DFT results

At the rVV10+SOC level, NbCoSe2 (space group P-4m2) (+3.6% biaxial strain in the (001) plane) shows a magnetic moment of 0.11 μ_B/atom. At the HSE level, a freestanding sheet of Se₈Sn₃Ti (uniaxial ΔL/L_0 = +1.5% along the in-plane direction orthogonal to a shortest lattice vector) shows a calculated smallest valence-to-conduction band gap at the same k-point of 1.227 eV, a strain energy of 1.716 meV atom⁻¹ and an in-plane uniaxial stress (+ tensile, − compressive) of 0.891 N/m. At the HSE level, Co₃Si (space group P6₃/mmc, #194) (-3% [11̄00] uniaxial strain) shows an average volume per atom of 9.8 A^3/atom. At the MACE-MPA-0 (machine-learned potential) level, Sr2CdZnO2Se2 (space group P3m1) shows a B_0 of 48 GPa. At the PBEsol+SOC level, IrRh₂Sc (space group P4/mmm, #123) shows a calculated bandgap energy of 0.00 eV. According to PET-OMat-S (machine-learned potential), PtSi (space group P6₃/mmc, #194) (using the PtGe cell parameters) has a B_0 of 104 GPa. According to N12-SX, AgH₄Tl₃ (space group Imm2, #44) (using the Cs₃AgH₄ cell parameters) has an electron effective mass m* of 0.52 mₑ. According to GGA-PBEsol, PdUZn (space group P6̄2m, #189) (remark: not the ground state) has a heat of formation of -0.14 eV atom⁻¹. According to GGA-PBEsol, Al₃Ga₃N₄Sb₂ (space group P3m1, #156) has an average volume per atom of 15.6 A^3/atom. At the GGA-PBEsol level, Na4HgP2 (space group R-3m) (+0.75% uniaxial strain along [0001]) shows an average volume per atom of 26.0 A^3/atom. Experiment gives unstrained Na4HgP2 (R-3m) a volume of 26.32 Å³/atom (diffraction). At the HSE06+D3 level, N₂O (space group Pnma, #62) shows a calculated bandgap energy of 7.62 eV. At the HSE level, La₂O₇Pd₂ (space group Fd3̄m, #227) (using the La₂Ni₂O₇ cell parameters) shows a calculated bandgap energy of 2.26 eV. At the GGA-PBEsol level, pyrochlore Sc2Si2O7 (space group Fd-3m) (remark: without LO-TO splitting) shows a maximum zone-center phonon frequency (no LO-TO splitting) of 858 cm⁻¹. At the CHGNet 0.3.0 (machine-learned potential) level, CrN₂W (space group Cm, #8) shows an average volume per atom of 9.4 A^3/atom. According to GGA-PBEsol, Ni₃Se (space group Cmcm, #63) has a D_calc of 8.878 g/cm3, an average nearest-neighbor distance ⟨d_NN⟩ of 2.275 Å, a cell parameter a of 6.820 Å, a lattice parameter c of 4.921 Å and a Ni-site bond length averaged over the 2 nearest neighbours of 2.301 Å. According to DFT-LDA, CoCuNiW (space group Pmmm, #47) has an average volume per atom of 11.5 A^3/atom. According to rVV10, C₈H₁₀ (space group Pbca, #61) (-4.5% (100) biaxial strain) has a strain energy of 1.542 meV atom⁻¹ and a mean in-plane stress σ_∥ (positive = tensile) of -0.639 GPa. At the r²SCAN level, beta-BaCu₂S₂ (remark: doubtful: the differences between the cells may be largely numerical noise or rounding) shows a lowest zone-center optical phonon frequency (negative if imaginary) of 77.25 cm⁻¹. At the r2SCAN+rVV10 level, PtSSe (space group P6₃mc, #186) (using the HfSSe cell parameters) shows an electron effective mass m* of 0.34 mₑ. At the DD-PBE0 level, KNbO3 (space group Pm-3m) (+1% uniaxial strain along [001]) shows a calculated bandgap energy of 2.70 eV. According to HSE, Ag₃CoNi₄ (space group Cmmm, #65) has a calculated bandgap energy of 0.00 eV. According to r²SCAN, CaMnSb₂ (space group P4/nmm, #129) (+1.5% (001) biaxial strain) has a cell parameter a of 4.402 Å, a lattice parameter c of 11.00 Å, a D_calc of 5.274 g/cm3, an average nearest-neighbor distance ⟨d_NN⟩ of 2.991 Å, a min. Sb–1NN distance of 2.763 Å and a distance from antimony to the furthest atom in its first coordination sphere of 3.324 Å. As measured, unstrained CaMnSb2 (SrZnSb2 type, Pnma) has a density of 5.43 g/cm³ (single crystal, X-ray density, X-ray diffraction). According to OFR2, C₃Pb₇Si₂ (space group Cm, #8) (remark: doubtful: it includes the strain energy of another functional's geometry) has a heat of formation of 0.90 eV atom⁻¹. At the GGA-PBEsol level, AlLiSe₄Ti (space group I4̄, #82) shows an electron effective mass m* of 0.87 mₑ.